Simulation summary

| crystal | space group | system | functional | calculated band gap [eV] | lab value |
|---|---|---|---|---|---|
| MnFeGe | P6₃/mmc, #194 | under 9 GPa | OFR2 | 0.00 | - |
| wolframite-type ScTaO4 | P2/c | - | TM | 4.25 | - |
| Ga₂TeSe | Ima2, #46 | - | GW (G0W0@HSE06) | 0.66 | GaTe0.5Se0.5 (alloy, monoclinic, C2/m): band gap 1.8 eV (nanostructure, photoluminescence) |
| TiAu₄ | I4/m, #87 | uniaxial strain ε = -1.5% along [110] | HSE06 | 0.00 | - |